Calculations on In3TiO6 in R3 with GGA-PBE yield a lattice constant a of 5.519 Å, a lattice constant c of 14.58 Å, a density of 6.327 g/cm³ and a mean distance to the nearest neighbour of 2.078 Å.

With PBE+D3(BJ), we obtain for Mo4Se5Te3 in P3m1 (+2.4% biaxial strain in the (0001) plane) a lattice constant a of 3.434 Å, a lattice constant c of 25.83 Å, a density of 7.312 g/cm³, a mean distance to the nearest neighbour of 2.593 Å, a shortest distance from Te to its first shell of neighbours of 2.712 Å and a longest distance from Te to its first shell of neighbours of 2.713 Å.

With GGA-PBEsol, we obtain for orthorhombic ZnSiN2 in Pna21 a lattice constant a of 5.240 Å, a lattice constant b of 6.241 Å, a lattice constant c of 5.029 Å, a density of 4.906 g/cm³, a mean distance to the nearest neighbour of 1.815 Å and a shortest distance from N to its first shell of neighbours of 1.741 Å. Measurements on it find a = 5.246, b = 6.28, c = 5.022 Å (powder XRD, on the paper's own axes).

Calculations on Ir2Ni2SiGe3 in Pm (+1% biaxial strain in the (001) plane) with GGA-PBEsol yield a lattice constant a of 5.474 Å, a lattice constant b of 3.498 Å, a lattice constant c of 5.891 Å, a density of 11.01 g/cm³, a mean distance to the nearest neighbour of 2.374 Å and a shortest distance from Ge to its first shell of neighbours of 2.366 Å.